Simulation summary

## xenotime O₄PTm
revPBE+D3 results
bulk modulus: 152 GPa
experiment: bulk modulus 144 GPa (zircon, 300 K, high-pressure XRD)